Computed values

LDA run on orthorhombic Ge2 Hf1 Ti1 (Cmmm, #65) finished: cell volume per atom = 17 A^3/atom
PET-OMat-S (machine-learned potential) run on hexagonal C1 La5 Pb3 (P63/mcm, #193) finished: cell volume per atom = 31 A^3/atom
LDA run on PbSiGe2 (P-4m2) finished: cell volume per atom = 24 A^3/atom
PBE run on tetragonal Cd2 Mg5 O7 (I4/mmm, #139), +1.5% (001) biaxial strain finished: cell volume per atom = 11 A^3/atom
GFN1-xTB (tight binding) run on orthorhombic Co3 Ru1 Si8 (Cmmm, #65), -1.5% (001) biaxial strain finished: cell volume per atom = 14 A^3/atom
AM05 run on monoclinic Ge2 Si1 (C2/m, #12) finished: cell volume per atom = 22 A^3/atom
PBEsol run on Ba2TiVS6 (P-3m1) finished: cell volume per atom = 21 A^3/atom
PET-MAD-S 1.6 (machine-learned potential) run on trigonal Ge1 Si1 (P-3m1, #164) finished: cell volume per atom = 21 A^3/atom
PBE run on tetragonal La1 Sb1 Te1 (P4/nmm, #129), +0.8% (110) biaxial strain finished: cell volume per atom = 32 A^3/atom
LDA run on rock-salt HgTe (Fm-3m) finished: cell volume per atom = 26 A^3/atom [experiment: HgTe (F-43m): volume = 34.01 Å³/atom (diffraction)]
PBE run on rhombohedral Ge1 Si4 Sn3 (R3m, #160), -0.8% (0001) biaxial strain finished: cell volume per atom = 26 A^3/atom
GFN1-xTB (tight binding) run on rhombohedral C3 Ti4 (R3m, #160), [0001] axis strained uniaxially by -2% finished: cell volume per atom = 11 A^3/atom
LDA run on α-cesium lead tribromide finished: cell volume per atom = 39 A^3/atom [experiment: volume = 40.45 Å³/atom (diffraction)]
PET-OMAD-S (machine-learned potential) run on monoclinic Cd3 Hg1 Te4 (Cm, #8), -1% (010) biaxial strain finished: cell volume per atom = 34 A^3/atom
LDA run on hcp hafnium (P63/mmc, #194) finished: cell volume per atom = 21 A^3/atom [experiment: volume = 22.38 Å³/atom (diffraction)]
MACE-MPA-0 (machine-learned potential) run on monoclinic Mg5 O6 Zn1 (Cm, #8) finished: cell volume per atom = 11 A^3/atom
PW91 run on tetragonal Ba1 N2 Na4 (I41/amd, #141) finished: cell volume per atom = 22 A^3/atom
LDA run on CuAlI3Br (Cm), at 1.5 GPa finished: cell volume per atom = 27 A^3/atom
PBE run on VNb5N6 (P-6m2) finished: cell volume per atom = 10 A^3/atom
GFN1-xTB (tight binding) run on tetragonal Ge5 Si3 Sn2 (I-4m2, #119), -1.5% (100) biaxial strain finished: cell volume per atom = 25 A^3/atom
r2SCAN run on trigonal C7 Si1 (P3m1, #156) finished: cell volume per atom = 7 A^3/atom
LDA run on monoclinic Mg1 Te2 Zn1 (Cm, #8), Cm atomic arrangement with 54% mixed pairs finished: cell volume per atom = 30 A^3/atom
rev-vdW-DF2 run on rhombohedral Hg4 Se4 Sn1 Te1 (R3m, #160) finished: cell volume per atom = 25 A^3/atom
r2SCAN run on orthorhombic Hf1 O6 Sr2 Ti1 (Amm2, #38), Amm2 symmetry before relaxation finished: cell volume per atom = 13 A^3/atom